DFT results

crystal & space group & system & experiment & functional & remark & result \\
\hline
ZnSr$_2$O$_3$(001) surface & C2/c & 11.8 Å thick film & - & HSE12s & - & theoretical smallest direct gap 3.793 eV \\
SnZn$_2$SiAs$_4$ & I$\bar{4}$2m & - & - & HSE & - & theoretical smallest direct gap 0.738 eV; hole mass (harmonic mean over directions) 0.141 m_e \\
Cd4ZnSe2Te3 & Imm2 & - & - & sX-LDA & - & theoretical smallest direct gap 1.080 eV \\
Lu$_2$O$_2$Se (lutetium oxyselenide) & P$\bar{3}$m1 & - & - & HSE12 & - & theoretical smallest direct gap 3.446 eV \\
Tl$_2$CaI$_4$(100) surface & C2/m & 13.0 Å thick film & - & GGA-PBEsol & doubtful: the cells may differ in a second way, such as a distortion that only some of them made, so their differences needn't come from the stated change & theoretical smallest direct gap 2.706 eV \\
scheelite-type lithium scandium tetrafluoride(001) surface & - & 5.0 Å thick film & - & GGA-PBEsol & - & theoretical smallest direct gap 6.826 eV \\
ZrSe2 & R-3m & sheet, 4 layers & bulk ZrSe2 (P-3m1): smallest direct gap 1.61 eV & N12-SX & - & theoretical smallest direct gap 1.965 eV \\
Tl$_4$HgS$_2$ & P$\bar{1}$ & - & - & HISS+SOC & - & theoretical smallest direct gap 1.397 eV; hole mass (harmonic mean over directions) 0.320 m_e \\